[DFT (r2SCAN)] FeCoNi2 (#216): largest atomic moment = 3.00 μB, magnetisation = 1.61 T, size of the spin polarisation at Fermi level = 72 %, lead of parallel spins over the best other order = 129 meV per magnetic atom
[DFT (r2SCAN)] Li2Y6N7 (R-3m) (remark: the magnetic order is undecided): largest atomic moment = 0.18 μB, magnetisation = 0.04 T, size of the spin polarisation at Fermi level = 65 %, lead of parallel spins over the best other order = 1 meV per magnetic atom
[r²SCAN+U] Ca2CrVO6 (#14): largest atomic moment = 2.28 μB, magnetisation = 0.00 T, lead of parallel spins over the best other order = -34 meV per magnetic atom
[DFT (r2SCAN)] Cr3N (#20): largest atomic moment = 2.34 μB, magnetisation = 0.00 T, size of the spin polarisation at Fermi level = 0.00 %, lead of parallel spins over the best other order = -254 meV per magnetic atom
[DFT (r2SCAN)] Rb3PtIn (#187): largest atomic moment = 0.02 μB, magnetisation = 0.01 T, size of the spin polarisation at Fermi level = 4 %
[r²SCAN+U] La3TiO6 (#36) (remark: the magnetic order is undecided): largest atomic moment = 0.62 μB, magnetisation = 0.07 T, lead of parallel spins over the best other order = 0.0 meV per magnetic atom
[r²SCAN+U] CuAmO2 (#166): largest atomic moment = 5.44 μB, magnetisation = 0.00 T, lead of parallel spins over the best other order = -3 meV per magnetic atom
[DFT (r2SCAN)] VMn3 (#71) (remark: the magnetic order is undecided): largest atomic moment = 3.56 μB, magnetisation = 0.00 T, size of the spin polarisation at Fermi level = 0.00 %
[r²SCAN+U] rutile molybdenum(IV) oxide: largest atomic moment = 1.24 μB, magnetisation = 0.67 T, size of the spin polarisation at Fermi level = 100 %, lead of parallel spins over the best other order = 95.5 meV per magnetic atom
[r²SCAN+rVV10] CsPrCoS3 (#63) (remark: 4f moments left out): largest atomic moment = 2.29 μB, magnetisation = 0.00 T, lead of parallel spins over the best other order = -34 meV per magnetic atom
[r²SCAN+rVV10] Cu11CoIn4S16 (P-4m2) (remark: the magnetic order is undecided): largest atomic moment = 2.15 μB, magnetisation = 0.04 T, size of the spin polarisation at Fermi level = 11 %, lead of parallel spins over the best other order = 3 meV per magnetic atom
[hybrid DFT (HSE06)] Mn5TiO12 (Cmmm): largest atomic moment = 2.55 μB, magnetisation = 0.00 T, lead of parallel spins over the best other order = -24 meV per magnetic atom
[DFT (r2SCAN)] Na5Cr3O6 (R-3m): largest atomic moment = 2.44 μB, magnetisation = 0.00 T, size of the spin polarisation at Fermi level = 0.00 %, lead of parallel spins over the best other order = -16 meV per magnetic atom
[r²SCAN+U+rVV10] TiWCl6 (#162): largest atomic moment = 1.84 μB, magnetisation = 0.12 T
[r²SCAN+U] Ba3CdCo2O6 (#5): largest atomic moment = 2.40 μB, magnetisation = 0.00 T, lead of parallel spins over the best other order = -39 meV per magnetic atom
[DFT (r2SCAN)] MnCo2Ga4 (#123) (remark: the magnetic order is undecided): largest atomic moment = 3.10 μB, magnetisation = 0.00 T, size of the spin polarisation at Fermi level = 0.00 %, lead of parallel spins over the best other order = -2 meV per magnetic atom
[r²SCAN+U] ZnTaMo3O8 (#4) (remark: the magnetic order is undecided): largest atomic moment = 1.62 μB, magnetisation = 0.00 T, lead of parallel spins over the best other order = -122 meV per magnetic atom
[DFT (r2SCAN)] CoFeN2 (#115): largest atomic moment = 2.74 μB, magnetisation = 0.29 T, size of the spin polarisation at Fermi level = 22 %
[DFT (r2SCAN)] MnFeB3 (Cmcm): largest atomic moment = 2.59 μB, magnetisation = 0.00 T, size of the spin polarisation at Fermi level = 0.00 %, lead of parallel spins over the best other order = -77 meV per magnetic atom
[SCAN] NaRuO2 (#227): largest atomic moment = 0.68 μB, magnetisation = 0.28 T, size of the spin polarisation at Fermi level = 100 %, lead of parallel spins over the best other order = 14 meV per magnetic atom
[DFT (r2SCAN)] MnTiS2 (#187): largest atomic moment = 4.10 μB, magnetisation = 0.00 T, size of the spin polarisation at Fermi level = 0.00 %, lead of parallel spins over the best other order = -88 meV per magnetic atom
[PBE0] GdAu3O6 (#147) (remark: the magnetic order is undecided): largest atomic moment = 6.90 μB, magnetisation = 0.60 T, lead of parallel spins over the best other order = 0.0 meV per magnetic atom
[DFT (r2SCAN)] CuSi2O5 (#58) (remark: the magnetic order is undecided): largest atomic moment = 0.71 μB, magnetisation = 0.11 T, lead of parallel spins over the best other order = -1 meV per magnetic atom
[DFT-PBEsol] ScCoBC (#129) (remark: the magnetic order is undecided): largest atomic moment = 0.53 μB, magnetisation = 0.00 T, size of the spin polarisation at Fermi level = 0.00 %, lead of parallel spins over the best other order = -1 meV per magnetic atom
[r²SCAN+D4] 2H-vanadium(IV) telluride: largest atomic moment = 1.23 μB, magnetisation = 0.00 T, lead of parallel spins over the best other order = -4 meV per magnetic atom
[DFT (r2SCAN)] Sm6TaO12 (#148) (remark: 4f moments left out): largest atomic moment = 0.42 μB
[r²SCAN+rVV10] KTa3Te3 (P63/m): largest atomic moment = 0.36 μB, magnetisation = 0.00 T, size of the spin polarisation at Fermi level = 0.00 %, lead of parallel spins over the best other order = -27 meV per magnetic atom
[DFT (r2SCAN)] AlV6S12 (#44): largest atomic moment = 1.45 μB, magnetisation = 0.30 T, lead of parallel spins over the best other order = 11.7 meV per magnetic atom
[DFT (r2SCAN)] Ce2O2Se (P-3m1): largest atomic moment = 0.90 μB, magnetisation = 0.00 T, lead of parallel spins over the best other order = -4 meV per magnetic atom
[r²SCAN+U] Mn2HF3 (#129): largest atomic moment = 4.38 μB, magnetisation = 0.00 T, lead of parallel spins over the best other order = -51.4 meV per magnetic atom
[r²SCAN+U] CuSeO3 (Pbca): largest atomic moment = 0.72 μB, magnetisation = 0.00 T, lead of parallel spins over the best other order = -16 meV per magnetic atom [experiment: CuSeO3 (Pnma): saturation moment per atom = 0.14 μB (powder, magnetometry); CuSeO3 (monoclinic, P21/c): ordered moment = 0.73 μB (for Cu, 1.5 K, neutron diffraction)]
[r²SCAN+U] Ba4Sr4PbFe4Hf2O16Br6 (#115): largest atomic moment = 3.82 μB, magnetisation = 0.00 T, lead of parallel spins over the best other order = -167 meV per magnetic atom